Computed values

r2SCANh predicts that Ca23YPaW7O48 (P-1) has a calculated band gap of 3.9 eV.
DFT-HSE06 gives 2-MnP4 (P-1) a calculated band gap of 1.5 eV. In experiments on MnP4 (monoclinic 8-layer (8L), C2/c), the band gap is 0.28 eV (single crystal, thermal gap, twice the resistivity activation energy, resistivity vs temperature).
DFT-HSE06 gives Y2BiInO7 (P-1) a calculated band gap of 2.9 eV.
r2SCAN+rVV10 predicts that LaGdBi14Te16Se16 (P1) has a calculated band gap of 0.1 eV.
DFT-HSE06 gives KGaO2 (Pbca) a calculated band gap of 4.9 eV.
r2SCANh predicts that BaNb2O6 (Pbam) has a calculated band gap of 4.0 eV. In the lab, BaNb2O6 (C2221) shows a band gap of 3.84 eV (powder, diffuse reflectance).
DFT-r2SCAN predicts that Rh5Cd2SiB2 (Pmmm) has a calculated band gap of 0.0 eV.
HSE06 with spin-orbit coupling predicts that K4Pd3S2 (P-3m1) has a calculated band gap of 0.3 eV.
DFT-r2SCAN predicts that ordered Cu3Sb0.25As0.75 (R3c) has a calculated band gap of 0.0 eV.
DFT-r2SCAN gives Cs2Ta3ReO12 (P4_332) a calculated band gap of 2.9 eV.
DFT-HSE06 gives Lu12Zr10GeSiO42 (Cm) a calculated band gap of 5.8 eV.
r2SCAN+rVV10 gives ordered LaAs0.5P0.5 (R-3m) a calculated band gap of 0.0 eV.
DFT-r2SCAN gives LiUN2 (I4_1/amd) a calculated band gap of 0.6 eV.
DFT-HSE06 predicts that Cs8Co3FeW3ReN14 (P1) has a calculated band gap of 1.3 eV.
DFT-HSE06 gives NaLa5Si12O2N20 (P4) a calculated band gap of 4.4 eV.
DFT-HSE06 predicts that Cd2GeSiP4 (I-4) has a calculated band gap of 2.1 eV.
r2SCAN+rVV10 gives AgHg2InSe4 (Cm) a calculated band gap of 0.0 eV.
GW (G₀W₀@r2SCAN) gives α-Al4SiC4 (start: r²SCAN) a calculated band gap of 2.2 eV. Experiment gives it a band gap of 2.4 eV (hexagonal, single crystal, UV-Vis-NIR transmittance).
DFT-HSE06 predicts that HfPdGe (F-43m) has a calculated band gap of 0.8 eV.
r2SCAN+U predicts that Ca2MgWO6 (R3) has a calculated band gap of 3.9 eV.
r2SCAN+rVV10 predicts that AuGeAsTe (R3m) has a calculated band gap of 0.0 eV.
DFT-HSE06 predicts that K6Si2H5S4Cl (I4) has a calculated band gap of 4.8 eV.
DD-RSH-CAM with spin-orbit coupling predicts that MgGa2GeN4 (P-42m) has a calculated band gap of 3.6 eV.
DFT-HSE06 gives Cs3MgI5 (I4/mcm) a calculated band gap of 4.5 eV.
DFT-HSE06 predicts that BeGeN2 (Pmc2_1) has a calculated band gap of 4.9 eV. When it is measured, the band gap is 4.9 eV (powder, diffuse reflectance).
DFT-HSE06 gives Bi7RuO8(NO3)8 (Cm) a calculated band gap of 2.8 eV.
DFT-HSE06 gives K4MgCl6 (R-3c) a calculated band gap of 6.5 eV.
DFT-HSE06 gives ordered Ba1.5Sr0.5C3 (Cm) a calculated band gap of 1.1 eV.
DD-r2SCANH predicts that layered LiCoO2 (R-3m) has a calculated band gap of 4.4 eV.
DFT-HSE06 predicts that LaYAl2O6 (Pmc2_1) has a calculated band gap of 6.4 eV.
DD-RSH-CAM with spin-orbit coupling gives Ba4Sr5B6N12 (P-43m) a calculated band gap of 4.0 eV.
DFT-HSE06 predicts that ZrAl8C7 (R-3m) has a calculated band gap of 0.3 eV.